Simulation summary

Formula & Space group & Case & Theory & Remark & Result & experiment \\
\hline
tetragonal Zr₅TiTa₂N₂ & I4/mmm & - & SevenNet-l3i5 (machine-learned potential) & - & θD from the mean sound velocity 263.1 K & - \\
(101)-oriented tetragonal Ba₅O₄ surface & I4/m & t_film = 9.3 Å & r2SCAN meta-GGA & - & conduction band minimum below the vacuum level 2.4 eV & - \\
delafossite CuGaO2 & R-3m & Bi substituting for Ga, 25% Bi & HSE06 hybrid DFT & - & theoretical largest energy gap near the Fermi level 2.557 eV; theoretical energy gap between occupied and unoccupied states 2.557 eV & undoped CuGaO2 (R-3m): band gap = 2.55 eV (powder, optical absorption) \\
trigonal In₃Cu₂Co₂Sb₃ & P3m1 & - & BLYP & - & density of states N(E) averaged over approximately EF ± 0.4 eV 0.507 states/eV per atom & - \\
monoclinic CsRb₃Cu₂P₂ & Pm & Cs-site K (K(Cs)), 1-in-4 replacement & r2SCAN+D3(BJ) & - & theoretical largest energy gap near the Fermi level 1.291 eV; theoretical energy gap between occupied and unoccupied states 1.291 eV & - \\
monoclinic Cu₂HgSiSe₂Te₂ & C2 & Se-site As (As(Se)), 1-in-8 replacement & PET-MAD-S 1.6+D3(BJ) (machine-learned potential) & - & ΔE_sub 0.8 eV & - \\
orthorhombic Co₃NiSiGe & Pmn2₁ & neutral Si monovacancy (V(Si)), vs. pure elements, 24 atoms/cell & r2SCAN meta-GGA & - & E_f 2.5 eV & - \\
In₂CoNiSb₂ & - & slab model of the (112̄0) surface, approximately 9 Å thick, {110} in cubic notation & r2SCAN meta-GGA & - & work function 4.5 eV & - \\
(110)-oriented orthorhombic Cs₂Ni₃S₄ surface & Fmmm & t_film = 5.0 Å & DFT (PBEsol) & doubtful: the gap is so narrow that the bands may be crossed or inverted & theoretical bandgap 0.1 eV & - \\
(001)-oriented orthorhombic Ti₆Co₅Cu surface & Immm & t_film = 18.8 Å & r2SCAN meta-GGA & doubtful & work function 4.2 eV & - \\
rhombohedral Mg₂SeTe & R3̄m & - & sX-LDA & - & theoretical Eg^dir 1.563 eV & - \\
SrCaSi4 & P-3m1 & Na substituting for Ca, 1 in 4 & vdW-DF-C09 & - & density of states N(E) averaged over approximately EF ± 0.4 eV 0.204 states/eV per atom & - \\
(010)-oriented orthorhombic Hf₃Pd₂NiGaAl₂ surface & Amm2 & t_film = 18.2 Å & DFT-LDA & - & work function 4.3 eV & - \\
PbSi3 & P-4m2 & Al substituting for Pb, 1 in 8 & DFT (PBEsol) & - & density of states N(E) averaged over approximately EF ± 0.4 eV 0.207 states/eV per atom & - \\
Co2PtNi2Al5 & P4/mmm & (101) surface, 11.1 Å film & DFT (PBEsol) & - & density of states N(E) averaged over approximately EF ± 0.2 eV 0.588 states/eV per atom; near-EF spin polarization -7.60 %; largest local magnetic moment (spin contribution) 1.043 μB & - \\
monoclinic Na₂BiInSe₄ & P2/m & Na-site Pb (Pb(Na)) (site 2 of 2), 25% Pb doping & WC & - & theoretical energy gap between occupied and unoccupied states 0.000 eV & - \\
tetragonal MoFePtNi & I4̄m2 & - & r2SCAN meta-GGA & doubtful & density of states N(E) averaged over approximately EF ± 0.2 eV 0.772 states/eV per atom; average Fermi velocity 2.811 10⁵ m/s; near-EF spin polarization -12.07 %; largest local magnetic moment (spin contribution) 2.851 μB & - \\
HfZrCTe & P63mc & - & r2SCAN+D3(BJ) & - & density of states N(E) averaged over approximately EF ± 0.4 eV 0.246 states/eV per atom & - \\
orthorhombic perovskite BaTiO₃ & - & Ti-site Au (Au(Ti)), 1-in-6 replacement & r2SCAN meta-GGA & - & total magnetic moment per cell 1 μB; largest local magnetic moment (spin contribution) 0.357 μB & - \\
monoclinic BaTi₅O₁₁ & P2₁/c & neutral Ba monovacancy (V(Ba)), 68-atom supercell & DFT (PBEsol) & doubtful & total magnetic moment per cell 1.984 μB & - \\
CaTaNi4Pd2 & P-4m2 & - & N12 & - & theoretical bandgap 0.0 eV & - \\
(010)-oriented monoclinic Ag₂SbF₈ surface & C2/m & t_film = 7.7 Å & r2SCAN meta-GGA & - & surface energy 0.2 J/m2 & - \\
KThCuS3 & Cmcm & neutral Cu-on-S antisite (5-fold site), 36-atom cell & vdW-DF2 & - & total magnetic moment per cell 1 μB; largest local magnetic moment (spin contribution) 0.112 μB & - \\
triclinic PdFe₃CuNi₂ & P1 & - & HISS & - & magnetization M 1.6 Bohr magnetons per atom & - \\